Simulation summary

crystal  symmetry  case  functional  remark  atomic volume [Å^3/atom]  lab value
Ba2MgS2Br2  I4/mmm  -1% biaxial strain in the (100) plane  DFT-r2SCAN  -  29  -
Cd3PbSe2S2  C2  -  DFT-PBEsol  -  28  -
Mg2AgAlSe4 (magnesium silver aluminum selenide)  I-42m  -  DFT (LDA)  -  24  -
SrLaPd2As2  C2/m  -  PET-OMat-S (machine-learned potential)  -  24  -
InHgPS  R3m  -  DFT-PBEsol  -  25  -
V2Al3  C2/m  -  SevenNet-l3i5 (machine-learned potential)  doubtful: it relaxed to a cell whose proportions differ from the given one's by over 8%  14  -
CdLi2SiSeS2Te  P1  -  DFT-PBEsol  -  23  -
zinc-blende GaSb  F-43m  -  DFT-PBEsol  -  29  -
Fe2RuGa3  P4/mmm  -  DFT-HSE06  doubtful: it relaxed to a cell whose proportions differ from the given one's by over 8%  14  -
Sn2Ge5Si  P3m1  -3% uniaxial strain along [0001]  GFN1-xTB (tight binding)  -  26  -
Ca3AsBr3  Pm-3m  -  optB88-vdW  -  29  -
LaTaO4 (lanthanum tantalum oxide)  Cmc2_1  -  DFT (LDA)  -  13  volume 13.70 Å³/atom (diffraction)